Calculated properties

Within DFT (PBE), trigonal In1 N3 Sc1 Y1 (P3m1) ((0001) biaxial strain, ε_∥ = +3%, ε_⊥ = 0) is found to have a calculated smallest valence-to-conduction band gap at the same k-point of 1.868 eV. Al3AsS3 (R3m) was studied in MACE-MPA-0 (machine-learned potential), where its E_form equals -0.23 eV/atom. Te (Pm-3m) (+3% shear strain between [110] and [001]) was studied in r²SCAN+D3(BJ), where its strain energy E_s equals 0.496 meV per atom and its τ equals 0.141 GPa. trigonal ordered W0.5Mo0.5SSe (P3m1) was studied in rev-vdW-DF2, where its calculated bandgap energy equals 0.80 eV. Measurements on W0.5Mo0.5SSe (alloy, P63/mmc) find an optical gap of 1.74 eV (nanostructure, UV-Vis absorbance). Within HSEsol, ScGaN2 (R-3m) is found to have a calculated smallest valence-to-conduction band gap at the same k-point of 2.394 eV. InN (F-43m) was studied in DFT-LDA, where its average volume per atom equals 15.3 Å³ per atom. Measurements on InN (P63mc) find a volume of 15.39 Å³/atom (diffraction). trigonal ordered In0.5Al0.25Ga0.25N (P3m1) (+1.6% [11-20] uniaxial strain) was studied in DFT (PBEsol), where its electron band mass equals 0.09 m₀. Within DFT (PBE), β-cristobalite SiO2 (I-42d) (-0.5% biaxial strain in the (001) plane) (remark: without LO-TO splitting) is found to have a highest-frequency Γ mode without LO–TO splitting of 1099 1/cm. Experimentally, unstrained SiO2 (P42/mnm) has a highest zone-centre phonon of 966.2 cm⁻¹ (Raman). LaYSc2O6 (Pm) was studied in SevenNet-l3i5 (machine-learned potential), where its lowest optical-branch frequency at the BZ center (negative for an imaginary mode) equals -115.1 1/cm. LiScF4 (R-3m) (at 2.5 GPa) was studied in DFT (PBE), where its average volume per atom equals 11.0 Å³ per atom. Within r2SCAN meta-GGA, cubic Au1 Er1 Ni4 (F-43m) is found to have an electronic DOS in a window of about ±0.2 eV centered on the Fermi energy of 1.560 states/eV per atom, a spin polarization near the Fermi level of -81.94 % and a largest on-site spin moment of 2.766 Bohr magnetons. Within HSE06 hybrid DFT, triclinic Al2 Ga1 In1 N6 Sc2 (P1) (remark: doubtful: it includes the strain energy of another functional's geometry) is found to have an energy relative to the C2 ordering with 71% unlike pairs of -1.800 meV per atom. tetragonal Si (I4/mmm) was studied in DFT (PBE), where its average volume per atom equals 14.6 Å³ per atom. As measured, Si (Fd-3m) has a volume of 20.02 Å³/atom (298 K, diffraction). Within HSEsol, cubic BaTiO3 (Pm-3m) is found to have a calculated bandgap energy of 3.10 eV. Experiment gives it a band gap of 3.41 eV (thermal gap from high-temperature equilibrium conductivity (above 600 C), conductivity minimum vs PO2). cubic Mo1 O1 S1 (F-43m) was studied in DFT (PBEsol), where its net magnetization equals 0.67 μ_B/atom. cubic ordered Ca0.5Sr0.5Hg (Fm-3m) was studied in WC, where its electronic DOS in a window of about ±0.2 eV centered on the Fermi energy equals 0.603 states/eV per atom and its average Fermi velocity equals 6.692 10⁵ m/s. Within PET-OMat-S (machine-learned potential), orthorhombic Ge1 Ir1 Ru1 Si1 (Pmn2_1) is found to have an average volume per atom of 14.6 Å³ per atom. Within DFT (PBE), tetragonal ordered Rb0.5Li0.5SrCl3 (P4/mmm) (under 3 GPa pressure) is found to have an electron band mass of 0.58 m₀. Within DFT (PBEsol), monoclinic ordered Ta0.75Nb0.25NO (Cm) ((100) biaxial strain, ε_∥ = -3%, ε_⊥ = 0) is found to have a hole effective mass m_h* harmonically averaged over directions of 0.970 m₀. LiLaP2O7 (I-4m2) was studied in revPBE (remark: doubtful), where its electronic DOS in a window of about ±0.4 eV centered on the Fermi energy equals 0.049 states/eV per atom. orthorhombic ordered CrP0.5As0.5 (Pmn2_1) (+1% [010] uniaxial strain) was studied in DFT (PBE), where its average volume per atom equals 13.3 Å³ per atom. A two-dimensional crystal of In1 S1 was studied in r²SCAN+D4 (remark: doubtful), where its hole effective mass m_h* harmonically averaged over directions equals 3.679 m₀. Within DFT (PBE), tetragonal Cr1 N2 Ti1 (P4/mmm) is found to have an electronic DOS in a window of about ±0.2 eV centered on the Fermi energy of 0.345 states/eV per atom, an average Fermi velocity of 5.383 10⁵ m/s, a spin polarization near the Fermi level of -13.71 %, a G_H of 166.3 GPa, a Hill-averaged Young's modulus of 411.6 GPa and a second-order elastic constant C11 of 499.8 GPa. Within PET-OMat-S (machine-learned potential), rhombohedral ordered In0.5Ga0.5P0.5As0.5 (R3m) is found to have an average volume per atom of 25.2 Å³ per atom. Within DFT (PBEsol), cubic Ru2 Sn1 Ta1 (Fm-3m) is found to have an E_form of -0.26 eV/atom. tetragonal ordered Sn0.25Si0.25Ge0.5 (I-42d) (-2% equibiaxial strain in (001)) was studied in PET-MAD-S 1.6 (machine-learned potential) (remark: without LO-TO splitting), where its highest-frequency Γ mode without LO–TO splitting equals 397 1/cm. Within revPBE, GeHfO4 (P21/c) is found to have a hole effective mass m_h* harmonically averaged over directions of 1.911 m₀. A two-dimensional crystal of O1 Zn1 was studied in HSE06@PBE, where its EA equals 3.29 eV. trigonal ordered Ge0.5Si0.5O2 (P321) (+1% [0001] uniaxial strain) was studied in DFT (PBEsol), where its ⟨ε_⊥⟩ equals -0.404 %. Within Buckingham (force field), TiO2-II (Pbcn) (+0.5% [001] uniaxial strain) (remark: without LO-TO splitting) is found to have a highest-frequency Γ mode without LO–TO splitting of 843 1/cm. Measurements on unstrained TiO2 (rutile, P42/mnm) find a highest zone-centre phonon of 826 cm⁻¹ (B2g, highest Raman-active mode). Within PBE+D3(BJ), tetragonal ordered InOBr0.5I0.5 (P4mm) is found to have an average volume per atom of 21.0 Å³ per atom. Within DFT (PBEsol), Ga7N4P3 (R3m) (+1% uniaxial strain along [0001]) is found to have a strain energy E_s of 1.000 meV per atom and a uniaxial stress (+ tensile, − compressive) of 2.190 GPa.